formula & space group & case & theory & remark & result & observed \\
\hline
orthorhombic Ge7Si & Pmm2 & (100)-plane biaxial strain: +3% & GFN1-xTB (tight binding) & - & lowest optical-branch frequency at the BZ center (negative for an imaginary mode) 63.75 cm-1 & - \\
cubic Cs2PdAuF6 & Fm-3m & - & DFT (LDA) & - & formation energy -2.1 eV per atom & - \\
orthorhombic Mg2Zn3O5 & Imm2 & (001)-plane biaxial strain: -1.5% & DFT-PBEsol & doubtful & hole eff. mass (directional harmonic avg.) 0.769 mₑ & - \\
cubic C & Fd-3m & (111)-plane biaxial strain: +0.75% & AIREBO (force field) & - & V/N 6 Å³ per atom & unstrained C (Fd-3m): volume = 5.67 Å³/atom (323 K, diffraction) \\